First-principles data

compound & symmetry & theory & volume [Å³ per atom] & observed \\
\hline
xenotime O4PY & I4_1/amd & DFT (PBE) & 12.2 & volume = 11.90 Å³/atom (diffraction) \\
IrSn4 & Ccce & DFT (PBE) & 23.9 & IrSn4 (I41/acd): volume = 22.66 Å³/atom (diffraction) \\
GeHfO8SiSn & P-1 & DFT-LDA & 10.2 & - \\
Ta4CrW3N8 & P3m1 & DFT (PBEsol) & 10.2 & - \\
Te & P4/mmm & DFT (PBEsol) & 31.3 & Te (P3221): volume = 33.77 Å³/atom (diffraction) \\
Pb3Si3Sn2 & P3m1 & r2SCAN meta-GGA & 31.1 & - \\
Ge2SiSn & P-4m2 & PET-OMAD-S (machine-learned potential) & 24.6 & - \\
Mo2O8Zr & P-3m1 & PBE+D3(BJ) & 16.1 & Mo2O8Zr (C2/c): volume = 13.00 Å³/atom (diffraction) \\
Nb2SSe7Ta2 & Cm & PBE+D3(BJ) & 21.1 & - \\
As2Ga5InP4 & P1 & DFT (PBEsol) & 21.7 & - \\
AlGaO6Sc2 & R3 & DFT-LDA & 9.9 & - \\
HfSeTe & P3m1 & rev-vdW-DF2 & 28.1 & - \\
Ge2Ir3NiSi2 & Fmm2 & DFT (PBE) & 14.1 & - \\
CdIn2Se2S2 & C2 & DFT (PBEsol) & 26.7 & - \\
Hg4S3Se & P-43m & PET-OMAD-S (machine-learned potential) & 26.2 & - \\
K6NbSbSe8 & R3 & DFT (PBEsol) & 31.4 & - \\
Nb3O10Ta & Pm & MACE-MPA-0 (machine-learned potential) & 17.7 & - \\
rocksalt NNd & - & r2SCAN meta-GGA & 16.7 & volume = 16.90 Å³/atom (diffraction) \\
CdHgZnTe3 & Cm & Stillinger-Weber (force field) & 31.9 & - \\
Al3Au3Ni2 & P4mm & DFT (PBEsol) & 14.4 & - \\
FeNi3 & Fm-3m & DFT (PBEsol) & 10.7 & FeNi3 (Pm-3m): volume = 11.14 Å³/atom (diffraction) \\
D019 InTi3 & P6_3/mmc & PET-OMAD-S (machine-learned potential) & 17.5 & - \\
AlBP2 & P-4m2 & DFT-LDA & 15.5 & - \\
CuSe4Zr2 & Fd-3m & DFT (PBEsol) & 22.4 & - \\
As2K2Pd & Cmcm & PET-MAD-S 1.6 (machine-learned potential) & 28.2 & - \\
Cu2O3Sr & Pmmn & r²SCAN+D4 & 13.0 & - \\
BiSbSeTe2 & C2/m & PBEsol+D3(BJ) & 30.0 & - \\
lonsdaleite (C) & P6_3/mmc & PET-OMAD-S (machine-learned potential) & 5.6 & volume = 5.56 Å³/atom (diffraction) \\
BiSb3SeTe5 & Cm & PBE+D3(BJ) & 31.1 & - \\
GeSi4Sn & C222_1 & AM05 & 22.9 & - \\
GeMgO4Sn2 & Pm & DFT-LDA & 15.7 & - \\
Hf2InN3 & Immm & DFT (PBEsol) & 11.9 & - \\